V2O3(SO4)2 (P21/c): calculated and measured properties

Volume: calculated: r2SCAN 13.65 Å³/atom | expt.: 13.47 Å³/atom (diffraction)